Simulation summary

Formula  Space group  Case  Method  V/N [Å³ per atom]  measured
AgAu2In2Pd  P3m1, no. 156  -  DFT (r2SCAN)  18.2  -
TaW7  P4/mmm, no. 123  -  PET-MAD-S 1.6 (machine-learned potential)  16.2  -
AuNi2Pd9  P4/mmm, no. 123  under an applied pressure of 12 GPa  DFT-PBEsol  13.4  -
CdCN2 (cadmium carbodiimide)  R-3m, no. 166  -  PET-OMat-S (machine-learned potential)  13.7  volume = 13.10 Å³/atom (diffraction)
Sr3PtIn3Sn2  P-62m  -0.5% uniaxial strain along [0001]  DFT-PBEsol  26.8  -
Y3Ru2In  P4/mmm  +2% uniaxial strain along [100]  DFT (r2SCAN)  22.1  -
Al5IrTi4  P4/mmm, no. 123  -  PET-MAD-S 1.6 (machine-learned potential)  15.7  -
HgPdY  P-62m, no. 189  -  PET-MAD-S 1.6 (machine-learned potential)  21.4  -
Al4BaS8Sr  C222, no. 21  -1% equibiaxial strain in (100)  DFT (r2SCAN)  24.3  -
Zr3CuN  Cmcm  -  HSEsol  16.2  -
C3HfTa2V  R3m, no. 160  -  DFT (r2SCAN)  12.1  -
Cd2PSb3Sn2  C2, no. 5  -  MACE-MPA-0+D3(BJ) (machine-learned potential)  31.7  -
Ag2Ga3Y2  C2/m, no. 12  -  DFT-PBEsol  19.5  -
CsScS2  P63/mmc  at 2 GPa  r2SCAN+SOC  25.0  -
Co4Sc3Ta  P4/mmm, no. 123  -  DFT-PBEsol  14.5  -
Re2U  Cmcm, no. 63  +2% equibiaxial strain in (001)  MACE-MPA-0 (machine-learned potential)  18.5  unstrained Re2U (Cmcm): volume = 18.12 Å³/atom (diffraction)
PbS2Sn  P-1, no. 2  -  r2SCAN+rVV10  25.1  -
AuBiCa  P63/mmc, no. 194  under an applied pressure of 8 GPa  r2SCAN+D3(BJ)-ATM  23.4  AuBiCa (F-43m) at ambient pressure: volume = 26.80 Å³/atom (diffraction)
ordered Sc4.5Al1.5N  P-3m1, no. 164  +1.5% equibiaxial strain in (0001)  DFT-PBEsol  18.5  -
CdCl6Pb  R-3, no. 148  -  DFT-PBEsol  25.4  -
GeSi5  P-3m1  -  SCAN  20.4  -
V2Se5  Pmmn  -  HSE06+D3(BJ)  26.7  -
Co3CuO  Pm-3m, no. 221  -  DFT (r2SCAN)  10.5  -
Ba2ZnWO6  Fm-3m  -  PET-OMat-S (machine-learned potential)  14.1  volume = 13.37 Å³/atom (diffraction)